DFT results

Task: estimate the HSE06 result for interstitial Li in 2H-SiC (space group P63mc).
Answer: charge-state transition level (+/0) referenced to the VBM 3.11 eV and charge-state transition level (+/0) under the CBM 0.05 eV

Q: What does r2SCAN+rVV10 with HSE06 band edges give for a H interstitial (H_{i}) in AuAlTe2 (space group Ibam, no. 72)?
A: The charge-state transition level (+/0) referenced to the VBM is 1.01 eV and the charge-state transition level (+/0) under the CBM is 0.39 eV.

Q: What does r²SCAN give for the (010) surface of K2PdS2 (space group Immm) (ending in S over K2Pd, from the bulk band edges)?
A: The ionization energy is 5.37 eV.

Q: What does r²SCAN give for the Ti–O complex (Ti_{In}–O_{i}) in bixbyite indium sesquioxide?
A: The association energy for Ti_{In}^+ + O_{i}^+ -> (Ti_{In}-O_{i})^2+ (positive if bound) is 0.25 eV, the association energy for Ti_{In}^+ + O_{i}^0 -> (Ti_{In}-O_{i})^+ (positive if bound) is 0.76 eV and the association energy for Ti_{In}^+ + O_{i}^2- -> (Ti_{In}-O_{i})^- (positive if bound) is 1.27 eV.

Q: What does r²SCAN give for an isolated Fe impurity in face-centered cubic platinum (remark: it replaces Pt)?
A: The solution energy relative to the elemental solute is -1.38 eV, the enthalpy of solution at saturation is 0.14 eV, the ΔV on adding the solute is -2.0 Å³ per solute atom and the solute magnetic moment is 3.6 μ_B.

Task: estimate the r2SCAN with HSE06 band edges result for interstitial O in rock-salt SrO (space group Fm-3m) (in the growth that favours it most).
Answer: formation energy in the 0 charge state with the Fermi level at the valence band maximum 1.66 eV, formation energy in the -1 charge state with the Fermi level at the valence band maximum 5.10 eV and formation energy in the -2 charge state with the Fermi level at the valence band maximum 7.89 eV

Task: estimate the HSE06 result for the Ge–Ti complex (Ge_{Al}–Ti_{Al}) in α-aluminium oxide (space group R-3c, no. 167) (remark: some electrons of Ge_Al(-3) may be the host's own).
Answer: association energy for n-type limit, EF = Ec (positive if bound) -0.44 eV

Q: What does r2SCAN with HSE06 band edges give for a vacancy on the Pt sublattice (V_{Pt}) in Li2Pt(IO3)6 (space group P3, no. 143)?
A: The charge-state transition level (3+/0) referenced to the VBM is 0.64 eV, the charge-state transition level (3+/0) under the CBM is 2.90 eV, the charge-state transition level (0/-) referenced to the VBM is 1.41 eV and the charge-state transition level (0/-) under the CBM is 2.13 eV.

Q: What does r²SCAN give for the (10-11) surface of BaMg2 (space group P63/mmc) (ending in half a plane of Mg over Mg and Ba)?
A: The mean in-plane tensile surface stress is 0.3 N/m.

Q: What does r²SCAN give for a random alloy of Sc0.754In0.246N (space group Fm-3m)?
A: The mixing energy is 26.9 meV/atom, the regular-solution interaction parameter is 0.290 eV per shared site, the calculated density is 5.41 g/cm3 and the relative volume of mixing ΔV_mix/V_Vegard is 0.2 %.

Task: estimate the r2SCAN with HSE06 band edges result for N at the Se position (N_{Se}) in La4Si2O7Se3 (space group I41/amd, no. 141) (site multiplicity 4, Wyckoff letter b, coordinates 0, 0.25, 0.38) (remark: further charges may be stable).
Answer: unpaired-electron count n_unp at a net charge of 0 1 and unpaired-electron count n_unp at a net charge of -1 0.00

Task: estimate the HSE06 result for the (11-20) surface of MgCdTeSe (space group R3m) (ending in MgCdTeSe over MgCdTeSe, from the bulk band edges).
Answer: ionization energy 5.67 eV

Q: What does r2SCAN+rVV10 give for CuCd2GaTe4(110) surface (space group I-42m, no. 121) (CuGaTe2-terminated, with Cd2Te2 beneath, from the bulk band edges)?
A: The ionization energy is 5.11 eV.

Task: estimate the r2SCAN+rVV10 result for ZrTi3Se8 (space group R-3m).
Answer: area-normalized exfoliation energy 18.3 meV/Å², per-atom exfoliation energy 69 meV/atom, exfoliation energy for a more favorable stacking order 21.2 meV/Å², monolayer WF 5.50 eV and monolayer thickness t (top to bottom atomic plane) 3.09 Å

Task: estimate the r²SCAN result for double perovskite Ba2MgMoO6(100) surface (terminated by half a layer of Ba, with O beneath).
Answer: surface energy σ 1.15 J/m^2

Q: What does r²SCAN give for Sc3In2Ga(110) surface (space group P4/mmm, no. 123) (Sc3In2Ga-terminated, with Sc3In2Ga beneath)?
A: The Sc surface-atom displacement along the outward normal, referenced to the slab center is 0.06 Å, the In surface-atom displacement along the outward normal, referenced to the slab center is 0.04 Å and the Ga surface-atom displacement along the outward normal, referenced to the slab center is -0.11 Å.

Q: What does r2SCAN with HSE06 band edges give for interstitial Ge (Ge_{i}) in magnesium germanium nitride (MgGeN2) (space group I-42d, no. 122) (remark: further charges may be stable)?
A: The charge-state transition level (+/0) referenced to the VBM is 3.32 eV and the charge-state transition level (+/0) under the CBM is 0.64 eV.

Q: What does r²SCAN give for a randomly mixed alloy of Nb5Ge0.75Ga2.25 (space group I4/mcm, no. 140)?
A: The average volume per atom is 16.8 Å³/atom.

In the lab, PtSbS (P213) shows a band gap of 0 eV (a metal, no gap).
Task: estimate the r²SCAN result for PtSbS (space group P213, no. 198).
Answer: theoretical SOC-corrected band gap 0.00 eV

Q: What does r²SCAN give for skutterudite rhodium triphosphide(110) surface (terminated by 2 P, with 2 Rh beneath and, on the other side, P-terminated, with 2 P beneath)?
A: The mean specific surface energy is 1.46 J/m^2 and the mean direction-averaged surface stress (tensile positive) is 0.6 N/m.

Task: estimate the r2SCAN+rVV10 with HSE06 band edges result for Sn at the In position (Sn_{In}) in chalcopyrite silver indium ditelluride (under the most favorable growth conditions for the defect).
Answer: energy of defect formation with the Fermi level at the gap centre 0.51 eV

Task: estimate the r2SCAN with HSE06 band edges result for a vacancy on the Co sublattice (V_{Co}) in Sr3Co(CN)3 (space group P63/m, no. 176) (under the most favorable growth conditions for the defect) (remark: further charges may be stable).
Answer: formation energy in the +3 charge state with the Fermi level at the valence band maximum 2.19 eV, formation energy in the +2 charge state with the Fermi level at the valence band maximum 2.20 eV and formation energy in the +1 charge state with the Fermi level at the valence band maximum 2.28 eV

Task: estimate the HSE06 result for the (110) surface of MnFeSi2O6 (space group C2/c) (ending in O over Mn, from the bulk band edges).
Answer: E_vac − E_CBM 2.73 eV

Task: estimate the r2SCAN+U result for pyrochlore Mn2Sc2O7.
Answer: E_f -2.83 eV per atom

Q: What does r2SCAN+rVV10 give for BaSrZnAl (space group R3m, no. 160)?
A: The Ba local moment is 0.09 μ_B, the Sr local moment is 0.04 μ_B and the Al local moment is 0.04 μ_B.

Q: What does r²SCAN give for the (110) face of vanadia (V2O5) (space group Fdd2, no. 43) (O-terminated, with O and V beneath, from the bulk band edges)?
A: The ionization energy is 8.98 eV.

Q: What does r2SCAN+rVV10 with HSE06 band edges give for a vacancy on the F sublattice (V_{F}) in Nb2OF8 (space group P2/c, no. 13) (Wyckoff position 4g (0.46, 0.1, 0.08))?
A: The charge-state transition level (+/0) referenced to the VBM is 4.74 eV and the charge-state transition level (+/0) under the CBM is 1.64 eV.

Measurements on In2Se3 (α) find an electron affinity of 3.6 eV (nanostructure, 57 nm thick nanosheet).
Q: What does r2SCAN+rVV10 give for the (010) face of diindium triselenide (In2Se3) (space group Cc, no. 9) (In-terminated, with Se beneath, from the bulk band edges)?
A: The E_vac − E_CBM is 5.36 eV.

Task: estimate the r2SCAN+U result for the (201) surface of Mg4MnO5 (space group C2/m) (ending in half a plane of Mn over O, from the bulk band edges).
Answer: ionization energy 3.62 eV

Q: What does r²SCAN give for the Al_La–La_Al double antisite in La5Al3 (space group I4/mcm, no. 140) (charge: 0)?
A: The ΔE for site exchange of a nearby atom pair is 0.53 eV.

Q: What does r²SCAN give for the (110) surface of L12 CrPt3 (space group Pm-3m) (ending in CrPt over 2 Pt and, on the other side, ending in 2 Pt over CrPt)?
A: The mean specific surface energy is 2.18 J/m^2 and the mean direction-averaged surface stress (tensile positive) is 1.5 N/m.

Q: What does r²SCAN give for ZrFeP(001) surface (space group Pnma, no. 62) (Fe-terminated, with P beneath)?
A: The Fe surface-atom displacement along the outward normal, referenced to the slab center is -0.11 Å.